Calculated properties

With DFT (r2SCAN), we obtain for Co3Ir in Pm-3m, no. 221 (in the IrPd3 lattice) a net magnetization of 1.81 Bohr magnetons per atom.

Calculations on SrPdBi2O6 in R3 with MACE-MPA-0 (machine-learned potential) yield a lowest ω_opt(Γ) (< 0 if imaginary) of 75.55 cm⁻¹.

With DFT-PBEsol, we obtain for ordered Ga2Si0.75Ge0.25O in C2, no. 5 (-3% biaxial strain parallel to (100)) an average volume per atom of 16.1 Å3/atom.

Calculations on ordered RePtSe2.5Te1.5 in P3m1, no. 156 with rVV10 yield an average volume per atom of 23.7 Å3/atom.

With DFT (r2SCAN), we obtain for AlB2In2N5 in R3m, no. 160 an average volume per atom of 10.5 Å3/atom.

With hybrid DFT (HSE06), we obtain for NbO14Sb3Sr4 in Cm, no. 8 (-2% biaxial strain parallel to (001)) a computed smallest direct gap of 2.611 eV.

With DFT-PBEsol, we obtain for B-ditantalum pentoxide an average volume per atom of 12.0 Å3/atom. Experiment gives Ta2O5 (Pmmm) a volume of 12.73 Å³/atom (diffraction).

Calculations on InHf5N4 in C2/m with TM yield a density of states N(E) averaged over approximately EF ± 0.2 eV of 0.579 states/eV per atom.

With DFT (LDA), we obtain for Co4Ni5Ru in P3m1, no. 156 a net magnetization of 0.87 Bohr magnetons per atom.

With r2SCAN+D3(BJ), we obtain for ordered PtSe0.25S1.25Te0.5 in P1, no. 1 a formation energy from the elements of -0.45 eV atom⁻¹.

Calculations on GaOs2W in P4/mmm, no. 123 with DFT-PBEsol yield a Debye temperature from elastic constants of 351.7 K.

With DFT (LDA), we obtain for Pd3PtTe6 in R3m, no. 160 a computed E_gap of 0.00 eV.